We ran optB86b-vdW on chalcopyrite silver aluminium diselenide and found that its mean atomic volume is 24.7 A^3/atom. Measurements on AgAlSe2 (I-42d) find a volume of 23.83 Å³/atom (diffraction).
We ran r²SCAN+rVV10 on Mn₄Co₃Ni (space group P4/mmm) and found that its electronic DOS in a window of about ±0.2 eV centered on the Fermi energy is 0.622 states/eV per atom, its spin polarization around the Fermi energy is 85.19 % and its highest spin magnetic moment among all atomic sites is 3.466 Bohr magnetons.
When the (100) face of Sc₄SiTe₃ (space group I4/mmm) (11.4-Å-thick slab) is calculated with HSE06, the calculated energy gap is 0.00 eV.
We ran r2SCAN on Ti₄WRu₃ (space group P4/mmm) and found that its electronic DOS in a window of about ±0.2 eV centered on the Fermi energy is 0.497 states/eV per atom.
We ran rVV10 on a neutral Re-on-S antisite (site 4 of 4) in W2VReS8 (space group Imm2) (24-atom cell) and found that its M_tot per cell is 3 Bohr magnetons and its highest spin magnetic moment among all atomic sites is 2.051 Bohr magnetons.
When the (101̄1) face of Ni3Ti-type ZrPd₃ (9.7-Å-thick slab) is calculated with OFR2, the electronic DOS in a window of about ±0.2 eV centered on the Fermi energy is 0.466 states/eV per atom.
When a neutral Si vacancy (site 3 of 3) in La2Pd3InSi4 (space group P-4m2) (30-atom cell) is calculated with r²SCAN+SOC, the electronic DOS in a window of about ±0.4 eV centered on the Fermi energy is 0.369 states/eV per atom.
When the (110) surface of RuPtP (space group F-43m) (7.8 Å film) is calculated with PBEsol, the calculated energy gap is 0.00 eV.
We ran LDA on the (001) face of CeRu₄Sn₆ (space group I4̄2m) (9.7-Å-thick slab) (remark: doubtful: it includes the strain energy of another functional's geometry) and found that its surface energy is 1.58 J m⁻².
When the neutral point defect Hᵢ in Cs₂AgCl₃ (space group Pnma) (supercell size: 48 atoms) is calculated with BEEF-vdW, the M_tot per cell is 1 Bohr magnetons and the highest spin magnetic moment among all atomic sites is 0.280 Bohr magnetons.
We ran HSE06+D3(BJ) on a two-dimensional structure of NiNb₂S₄Se₂ (space group C2/m) (1 monolayer) (remark: doubtful: it includes the strain energy of another functional's geometry) and found that its ΔEf is -0.83 eV per atom.
We ran SG4 on HfNi₆Si₄ (space group P6̄m2) (remark: doubtful: the average over energy may be far from the value at the Fermi level itself, and can even change the other way) and found that its electronic DOS in a window of about ±0.4 eV centered on the Fermi energy is 0.479 states/eV per atom.
We ran r2SCAN on Mo substituting for Cr in CrRhAs (space group P31m) (1 in 9) (remark: not the ground state) and found that its electronic DOS in a window of about ±0.4 eV centered on the Fermi energy is 0.561 states/eV per atom, its spin polarization around the Fermi energy is 24.92 %, its M_tot per cell is 29.85 Bohr magnetons and its highest spin magnetic moment among all atomic sites is 3.659 Bohr magnetons.
When the neutral point defect Vac_Ni (next to 6 Ga and 4 Ni) in ScNi₅Ga₇ (space group C2) (supercell size: 26 atoms) is calculated with r2SCAN (remark: doubtful: the average over energy may be far from the value at the Fermi level itself, and can even change the other way), the electronic DOS in a window of about ±0.4 eV centered on the Fermi energy is 0.486 states/eV per atom.
We ran HSE06 on the point defect Br_S in a sheet of YSI (1 of 12 replaced) and found that its calculated maximum bandgap in the neighbourhood of the Fermi energy is 3.383 eV and its calculated E_LUMO − E_HOMO is 0.000 eV.
We ran r2SCAN on the neutral point defect Vac_Zn in BaMgPt₂Zn (space group I4̄m2) (supercell size: 25 atoms) and found that its mean outward relaxation of the nearest neighbours around the defect is 0.235 angstrom and its largest atomic shift in the host crystal is 0.238 angstrom.
We ran r2SCAN on the point defect As_Si (site 5 of 5) in Si₅C₇ (space group Pm) (1 of 20 replaced) and found that its unit-cell parameter a is 5.318 angstrom, its b-axis lattice constant is 3.008 angstrom, its unit cell dimension c is 7.510 angstrom, its average distance from the dopant site to its 3 nearest neighbors is 1.919 angstrom and its ΔV_atom/V_atom is 0.377 %.
When the neutral point defect Baᵢ in Ba₅Sr₄Ca₄ (space group P1̄) (26 atoms per supercell, pure elements as reference) is calculated with r2SCAN (remark: doubtful: the cells may differ in a second way, such as a distortion that only some of them made, so their differences needn't come from the stated change), the defect formation enthalpy ΔHf is 0.59 eV.
When the point defect Na_Al in Ti₂AlN (space group P6₃/mmc) (1 of 8 replaced) is calculated with r²SCAN+SOC, the electronic DOS in a window of about ±0.4 eV centered on the Fermi energy is 0.495 states/eV per atom.
We ran LDA on Ni substituting for Pt (next to 2 Pt, 4 Si, 4 Ti and 2 Zr) in ZrTiPt2Si2 (space group Pmc21) (1 in 8) (remark: doubtful: the average over energy may be far from the value at the Fermi level itself, and can even change the other way) and found that its electronic DOS in a window of about ±0.4 eV centered on the Fermi energy is 0.415 states/eV per atom.
We ran LDA on the (110) face of CaPtAs (space group Pmc2₁) (7.8-Å-thick slab) and found that its calculated energy gap is 0.17 eV. Experiment gives bulk CaPtAs (I41md) a band gap of 0 eV (a metal, no gap).
When Zr substituting for V (site 1 of 2) in Ta3NbV2C6 (space group P4mm) (1 in 8) is calculated with HSE06, the substitution energy E_sub is -1.19 eV.
We ran HSE06 on the (010) face of In₃AlN₃P (space group Cm) (7.1-Å-thick slab) and found that its electron affinity (EA) is 3.78 eV.
When the (110) face of WMn₂Ga (space group Fm3̄m) (6.2-Å-thick slab) is calculated with PBEsol, the average nearest-neighbor distance is 2.491 angstrom, the film thickness t from the outermost nuclear positions is 4.591 angstrom and the separation of the closest pair of atoms is 2.465 angstrom.